Computed values

The (100) face of K2PtSb2 in Cmcm (6.9 Å film) was studied in HISS (remark: doubtful: the cells may differ in a second way, such as a distortion that only some of them made, so their differences needn't come from the stated change), where its theoretical smallest valence-to-conduction band gap at the same k-point equals 1.825 eV.
Within DFT-HSE06, the (110) face of Mg2ZnN2 in I4/mmm (13.3 Å film) is found to have a theoretical smallest valence-to-conduction band gap at the same k-point of 1.841 eV.
Within HLE16, the (11-20) face of BaVAsO6 in P312 (7.5 Å film) is found to have a theoretical smallest valence-to-conduction band gap at the same k-point of 1.554 eV.
Within DFT-PBEsol, the (001) surface of CuSbS2 in C2/c (5.3 Å film) is found to have a theoretical smallest valence-to-conduction band gap at the same k-point of 0.262 eV. Experimentally, bulk CuSbS2 (phase not stated) has a smallest direct gap of 1.69 eV (4 K, optical absorption).
Within DFT (LDA), the (11-20) surface of YInSe2 in R3m (4.0 Å film) is found to have a theoretical smallest valence-to-conduction band gap at the same k-point of 1.938 eV.
The (010) surface of Ba2ZnAsSb in P21/m (11.5 Å film) was studied in DFT-HSE06, where its theoretical smallest valence-to-conduction band gap at the same k-point equals 1.232 eV.
SrYAgSTe2 in Cmcm was studied in DFT-HSE06, where its theoretical smallest valence-to-conduction band gap at the same k-point equals 2.073 eV.
ordered MgSe0.5Te0.5 in I-42d was studied in DFT-HSE06, where its theoretical smallest valence-to-conduction band gap at the same k-point equals 3.220 eV.
CsBr in P6_3/mmc was studied in HSE12, where its theoretical smallest valence-to-conduction band gap at the same k-point equals 5.440 eV. Measurements on CsBr (Pm-3m) find a band gap of 7.3 eV.
The (110) surface of half-Heusler TiIrAs in F-43m (6.2 Å film) was studied in DFT-HSE06, where its theoretical smallest valence-to-conduction band gap at the same k-point equals 0.269 eV.
Within HISS, the (100) face of Al3AsSb2 in I-4m2 (8.5 Å film) is found to have a theoretical smallest valence-to-conduction band gap at the same k-point of 1.942 eV.
The (010) face of ordered ZnSe0.2Te0.8 in Cm (4.2 Å film) was studied in DFT-HSE06, where its theoretical smallest valence-to-conduction band gap at the same k-point equals 3.300 eV.
Within GW (G₀W₀@PBE), Pb2CdO2Cl2 in C2/m is found to have a theoretical smallest valence-to-conduction band gap at the same k-point of 3.264 eV.
Within HISS, the (010) face of RaCoN3 in C2/m (4.5 Å film) is found to have a theoretical smallest valence-to-conduction band gap at the same k-point of 1.208 eV.
The (11-20) face of ordered K2Mg0.5Cd0.5Sn in P-6m2 (13.0 Å film) was studied in HSE12s (remark: doubtful: the gap is so narrow that the bands may be crossed or inverted), where its theoretical smallest valence-to-conduction band gap at the same k-point equals 0.146 eV.
The (110) face of HfSeTe in F-43m (11.0 Å film) was studied in DFT-HSE06, where its theoretical smallest valence-to-conduction band gap at the same k-point equals 0.593 eV.
Within DFT-PBEsol, the (110) surface of Ag2HgGeS2Se2 in Fmm2 (11.5 Å film) is found to have a theoretical smallest valence-to-conduction band gap at the same k-point of 1.002 eV.
The (311) face of Si (16.4 Å film, hydrogen-capped) was studied in HISS, where its theoretical smallest valence-to-conduction band gap at the same k-point equals 2.144 eV. In experiments on bulk Si (Fd-3m), the smallest direct gap is 3.38 eV (298 K, approximate, transition at zone centre, electromodulation reflectance).
Within HSE12s+SOC, the (010) surface of Ba3Cu2O5 in Immm (6.1 Å film) is found to have a theoretical smallest valence-to-conduction band gap at the same k-point of 1.132 eV.
The (010) face of ZnSe in Pmmn (12.3 Å film) was studied in DFT-PBEsol, where its theoretical smallest valence-to-conduction band gap at the same k-point equals 1.639 eV. When ZnSe (F-43m) is measured, the band gap is 2.7 eV (p-type).
The (001) face of InRhO3 in Pnma (5.3 Å film) was studied in DFT-HSE06, where its theoretical smallest valence-to-conduction band gap at the same k-point equals 2.160 eV.
The (100) surface of CsGaBr4 in Pnma (18.2 Å film) was studied in MS0, where its theoretical smallest valence-to-conduction band gap at the same k-point equals 4.039 eV.
Within HISS+SOC, LiInF3 in P-1 is found to have a theoretical smallest valence-to-conduction band gap at the same k-point of 5.508 eV and a harmonic average of the effective mass of holes over crystal directions of 1.514 mₑ.
BeP2 in P21/c was studied in HSE12s, where its theoretical smallest valence-to-conduction band gap at the same k-point equals 1.760 eV.
Within HSE12s, Fr3IrF6 in Fm-3m is found to have a theoretical smallest valence-to-conduction band gap at the same k-point of 4.242 eV.
A (110)-oriented film of Ba2AuP (about 8 Å thick (on the ordered crystal's own axes), with Sb for the outermost P) was studied in DFT-HSE06, where its theoretical smallest valence-to-conduction band gap at the same k-point equals 0.459 eV.
The (100) face of Cd2HgTe3 in Imm2 (9.2 Å film) was studied in HSE12, where its theoretical smallest valence-to-conduction band gap at the same k-point equals 2.112 eV.
SrCrO4 in I4_1/a was studied in MS1, where its theoretical smallest valence-to-conduction band gap at the same k-point equals 2.932 eV.
The (010) face of InBiS2 in C2/m (5.6 Å film) was studied in DFT (LDA), where its theoretical smallest valence-to-conduction band gap at the same k-point equals 0.567 eV.
The (100) face of ordered NaIn0.5Ga0.5Se2 in I-4 (6.7 Å film) was studied in HSEsol, where its theoretical smallest valence-to-conduction band gap at the same k-point equals 2.201 eV.
The (010) face of ordered GaP0.5Sb0.5 in Cm (10.2 Å film) was studied in DFT-HSE06, where its theoretical smallest valence-to-conduction band gap at the same k-point equals 1.506 eV.
The (11-20) face of ordered In0.5Al0.5As0.5Sb0.5 in R3m (10.8 Å film) was studied in MVS, where its theoretical smallest valence-to-conduction band gap at the same k-point equals 1.601 eV.